{"compound": "V₂O₅", "space_group": "I4/m, no. 87", "method": "r²SCAN+D4", "remark": "with most of the surface rearranged", "dominant facet family's share of the equilibrium crystal shape (ECS) area [%]": 80, "equilibrium morphology flatness": 1, "elongation of the Wulff shape": 2.38, "sphericity of the equilibrium crystal shape": 0.78, "ΔEf (5 nm particle) [eV atom⁻¹]": -2.426}
{"compound": "Zr₅Cd₄SnB₈", "space_group": "P3m1, no. 156", "method": "r2SCAN", "net magnetic moment μ [μ_B/atom]": 0.0}
{"compound": "Ru₂TaO₆", "space_group": "P4₂/mnm, no. 136", "method": "r2SCAN", "cell volume per atom [Å³/atom]": 11}
{"compound": "CaCu2Se2", "space_group": "P-3m1", "system": "(01-11) surface", "method": "r2SCAN", "surface energy σ [J/m²]": 0.3}
{"compound": "CoOs₂Au₃Al₄", "space_group": "P4/nmm, no. 129", "method": "r2SCAN", "net magnetic moment μ [μ_B/atom]": 0.0}
{"compound": "Ba₄MnCu₄Ga", "space_group": "P2/m, no. 10", "method": "r²SCAN+rVV10", "crystallographic density Dx [g/cm³]": 4.98, "energy relative to the most stable decomposition products [meV atom⁻¹]": 57, "cohesive energy Ec [eV atom⁻¹]": 3.27, "DOS(EF) [per eV per atom]": 0.72}
{"compound": "Fe₂VO₄(AsO₄)", "space_group": "Amm2, no. 38", "method": "r²SCAN+U", "shear modulus [GPa]": 57, "Young's modulus [GPa]": 142}
{"compound": "SrB₂O₄", "space_group": "Pbcn, no. 60", "method": "PBEsol", "cell volume per atom [Å³/atom]": 12, "measured": "volume = 12.26 Å³/atom (293 K, diffraction)"}